GGA-PBE gives the (11-20) surface plane of In2CO (No. 160) (9.2 Å film) (remark: doubtful) a workfunction of 4.64 eV.
PBE+D3(BJ) gives an I dopant on a S site in ordered HfS0.5Se0.5Te (No. 156) (1 in 4) a density of states N(E) averaged over approximately EF ± 0.4 eV of 0.433 states/eV per atom.
HSE06@PBE gives the (0001) surface plane of ilmenite MgSnO3 (19.0 Å film) a computed Eg of 4.33 eV. Experimentally, MgSnO3 (phase not stated) has an optical gap of 3.38 eV (film, direct allowed, spray-deposited from 1:1 Mg:Sn solution, annealed at 500 C, Tauc plot).
optB88-vdW predicts that a neutral missing Nb atom in niobium tungsten selenide NbWSe4 (No. 187) (24-atom cell, from the pure elements) (remark: doubtful: it includes the strain energy of another functional's geometry) has a formation energy E_f of 3.93 eV.
GGA-PBEsol gives a Ga dopant on a Ge site in ordered Si0.5Ge0.5O2 (No. 65) (under -2.25% of biaxial strain in the (001) plane ({001} on the underlying tetragonal axes), 25% Ga) a unit-cell edge length a of 5.926 Å, a unit-cell parameter b of 5.991 Å, a c-axis lattice parameter of 2.837 Å, an average of the 6 shortest interatomic distances from the doping site of 1.910 Å and a volumetric strain based on volume per atom of 0.435 %.
PW91 gives a Li dopant on a Cd site in sodium cadmium phosphide NaCdP (No. 186) (1 in 8) (remark: doubtful) a total magnetization of the cell of 0.176 μ_B and a highest spin moment of any atom of 0.037 μ_B.
WC predicts that ScBiAlGaO6 (R3) has a directionally averaged hole effective mass (harmonic mean) of 1.639 mₑ.
PBE+D3(BJ) predicts that a sheet of BiSbSeTe2 (R3m) (3 layers) (remark: doubtful) has an electron affinity of 4.62 eV.
GGA-PBE gives an isolated sheet of Hf3SnS4Se2Te2 (remark: doubtful) a workfunction of 5.31 eV.
LAK gives a sheet of AgNO2 (Imm2) (2 layers) a computed Eg of 1.42 eV.
MS2 gives the hafnium niobium tungsten oxide Hf2NbWO8 (No. 1) (remark: doubtful: the average over energy may be far from the value at the Fermi level itself, and can even change the other way) a density of states N(E) averaged over approximately EF ± 0.4 eV of 0.366 states/eV per atom.
GGA-PBE predicts that the nickel tin antimonide Ni3Sn2Sb2 (No. 12) (remark: doubtful: it includes the strain energy of another functional's geometry) has an enthalpy of formation of -0.16 eV atom⁻¹.
PW91 gives W substituting for Na in NaGa4 (I4/mmm) (1 in 5) a density of states N(E) averaged over approximately EF ± 0.4 eV of 0.329 states/eV per atom.
GGA-PBEsol predicts that the (0001) surface plane of alpha-Ga2O3 (11.2 Å film) has a computed lowest direct bandgap of 2.832 eV. As measured, bulk Ga2O3 (corundum, R-3c) has a smallest direct gap of 5.32 eV.
GGA-PBEsol gives L12-ordered Fe3Pt a density of states N(E) averaged over approximately EF ± 0.4 eV of 1.130 states/eV per atom, a near-EF spin polarization of -47.49 % and a highest spin moment of any atom of 2.666 μ_B. As measured, it has an ordered moment of 2.7 μB (for Fe).
GGA-PBEsol predicts that the (100) surface plane of HfNF (No. 31) (8.3 Å film) has an electron affinity of 2.44 eV.